DFT results

formula	space group	system	functional	remark	result	experiment
cubic ZrTiZn4	F-43m	-	PET-OMat-S (machine-learned potential)	-	polycrystalline P-wave velocity 5.116 km s⁻¹; polycrystalline transverse sound velocity 2.938 km s⁻¹; θ_D from the mean sound velocity 385.4 K	-
NaAlSe2	C2	-	PBEsol	-	lowest zone-centre optic mode frequency (negative when imaginary) 50.08 cm⁻¹; orientationally averaged electronic relative permittivity ε_r,∞ 3.029; long-wavelength index of refraction (isotropic average) 1.740	-
monoclinic SnGeSTe	Cm	-	PET-MAD-S 1.6 (machine-learned potential)	-	volume 27.3 A^3/atom	-
BaAuZn2	R3m	on the lattice of BaCuZn2	HSE06	-	computed VBM–CBM gap 0.00 eV	-
rhombohedral MgZnO2	R-3m	-	r2SCAN	-	density 5.315 g/cm^3; nearest-neighbor distance averaged over all atoms 2.107 Å; length of lattice vector a 3.001 Å; lattice parameter c 14.63 Å; min. NN distance for Zn 2.141 Å	-
orthorhombic FrK3Cl4	Cmmm	-	HSE06	-	volume 35.7 A^3/atom	-
hexagonal VSi2	-	+2.4% [11-20] uniaxial strain	OFR2	-	mean density of states in a window of roughly ±0.2 eV centred on E_F 0.550 states/eV per atom; energy difference ΔE with respect to the unstrained lattice 7.498 meV per atom; applied uniaxial stress (σ > 0 for tension) 8.218 GPa	-
AlB2-type TaB2	P6/mmm	-	PBEsol	-	volume 9.0 A^3/atom	volume 8.93 Å³/atom (diffraction)
tetragonal MnRh2Sn	I4/mmm	-	HSE06	-	net magnetization 0.00 μB per atom	MnRh2Sn (L21, Fm-3m): saturation moment per atom 0.775 μB (spontaneous magnetisation at 4.2 or 5 K)
orthorhombic NaAcPb2SeS3	Immm	-	PBEsol	-	hole effective mass (harmonic mean over directions) 0.147 m_0; Voigt–Reuss–Hill shear modulus 26.24 GPa; E_VRH 67.42 GPa; maximum phonon frequency at Γ (simulation cell) 219.7 cm⁻¹; mixing energy relative to NaAcPb2S4 and NaAcPb2Se4 in the I4/mmm structure 12.62 meV per atom; Hill-averaged Poisson ratio 0.285	-
hexagonal BP	P-6m2	-1% [1-100] uniaxial strain	rVV10	without LO-TO splitting	top zone-centre optical mode 974 cm⁻¹	unstrained BP (zinc blende, F-43m): highest zone-centre phonon 794 cm⁻¹ (300 K, Raman scattering)
tetragonal TiNbAu	P4/nmm	uniaxial strain ∥ [100]: +2.4%, transverse dimensions constant	r2SCAN	-	mean density of states in a window of roughly ±0.2 eV centred on E_F 0.879 states/eV per atom; energy difference ΔE with respect to the unstrained lattice 6.221 meV per atom; applied uniaxial stress (σ > 0 for tension) 4.841 GPa	-
tetragonal GeS2	P4_2/mnm	-	HSE12s	-	volume 20.0 A^3/atom	GeS2 (I-42d): volume 22.88 Å³/atom (diffraction)
MgZr2Rh	P4mm	+1.5% uniaxial strain along [110]	optB88-vdW	-	volume 19.8 A^3/atom	-
monoclinic HfZrTiS6	Cm	-	DD-RSH-CAM	-	computed VBM–CBM gap 1.43 eV	-
Zn3Sc2Os	P4/mmm	on the lattice of Mg3Sc2Os	HSE06	-	lowest zone-centre optic mode frequency (negative when imaginary) 25.98 cm⁻¹	-
rhombohedral TiNbCuAl3	R3m	-	PET-OMAD-S (machine-learned potential)	-	heat of formation -0.41 eV/atom	-
monoclinic Cu2VTeS3	Cm	(001) biaxial strain, ε = +1.5%	r2SCAN+D3(BJ)	-	length of lattice vector a 7.648 Å; lattice parameter b 7.967 Å; lattice parameter c 5.083 Å; density 4.321 g/cm^3; nearest-neighbor distance averaged over all atoms 2.247 Å; shortest center-to-vertex distance in the Te coordination polyhedron 2.546 Å	-
cubic Co2Si	Fm-3m	with the lattice vectors of Ir2Si	PBEsol	without LO-TO splitting	top zone-centre optical mode 294 cm⁻¹	-
trigonal MgCdZnO3	P3m1	+0.75% [1-100] uniaxial strain	r2SCAN-L	-	volume 13.4 A^3/atom	-
orthorhombic TaMo5	Cmmm	-	HSE06	-	mean density of states in a window of roughly ±0.2 eV centred on E_F 0.413 states/eV per atom	-
CdMg4S2Se3	R3m	-	LDA	doubtful: it includes the strain energy of another functional's geometry	heat of formation -1.17 eV/atom	-
Cs2SeN2	R-3m	-	HSE06	-	computed VBM–CBM gap 2.20 eV	-
PbO	Pnma	-3% biaxial strain in the (100) plane, other dimensions held	r2SCAN+rVV10	-	computed smallest valence-to-conduction band gap at the same k-point 2.106 eV	unstrained PbO (P4/nmm): smallest direct gap 2.84 eV (300 K, optical absorption)